First-principles data

Formula & Space group & lab value & Functional & Result \\
\hline
CuMg14VO16 & Pmmm & - & r²SCAN+U & Js 0.078 T; spin polarization at EF 100 % \\
Ni3Ir & Imm2 & - & r²SCAN & Js 0.65 T; spin polarization at EF -59 % \\
Ba4RhAuCl2 & P2/m & - & r²SCAN+rVV10 & Js 0.011 T; spin polarization at EF -1 % \\
BaSrMgTaO6 & F-43m & - & r²SCAN & Js 0.087 T; spin polarization at EF -98 % \\
NiIrTeO6 & P-31c & - & r²SCAN+U & Js 0.12 T; spin polarization at EF -100 % \\
CeVBr6 & C2/m & - & r²SCAN+U+rVV10 & Js 0.14 T \\
FePd9Sb2 & P4/mmm & - & r²SCAN & Js 0.27 T; spin polarization at EF -58 % \\
CoNiZnSn & F-43m & - & r²SCAN & Js 0.31 T; spin polarization at EF 11 % \\
Ti5MnFe4 & P4/mmm & - & r²SCAN & Js 0.039 T; spin polarization at EF -40 % \\
Cs2ReClF6 & C2/m & - & r²SCAN & Js 0.10 T \\
V6CrGe & Pm-3 & - & r²SCAN & Js 0.012 T; spin polarization at EF 21 % \\
V4Ru5Si & P4/mmm & - & r²SCAN & Js 0.29 T; spin polarization at EF 70 % \\
Ag6ReCl12 & R-3 & - & r²SCAN+rVV10 & Js 0.029 T; spin polarization at EF 82 % \\
LuFe2O4 & P1 & LuFe2O4 (R-3m): net moment 0.414 μB/atom (a saturated moment, from the magnetisation) & r²SCAN+U & Js 0.045 T \\
CuNi3O6 & Cmmm & - & r²SCAN+U & Js 0.13 T; spin polarization at EF -65 % \\
CaTiV(PO4)3 & Cc & - & r²SCAN+U & Js 0.10 T \\
NbNi4Ir & F-43m & - & r²SCAN & Js 0.28 T; spin polarization at EF -11 % \\
Co2ZnGa2 & P4/mbm & - & r²SCAN & Js 0.32 T; spin polarization at EF -4 % \\
Hf4Cu2In5 & P2/m & - & r²SCAN & Js 0.042 T; spin polarization at EF -12 % \\
K2Pa2Te5 & Cmce & - & r²SCAN+rVV10 & Js 0.076 T \\
Ti3Au4Al2 & P-3m1 & - & r²SCAN & Js 0.15 T; spin polarization at EF -16 % \\
Ag2CrF7 & C2/c & - & r²SCAN+U & Js 0.094 T \\
V2Ir3Pt3 & Pm & - & r²SCAN & Js 0.066 T; spin polarization at EF 15 % \\
V2MoCo9 & P4/mmm & - & r²SCAN & Js 0.41 T; spin polarization at EF -81 % \\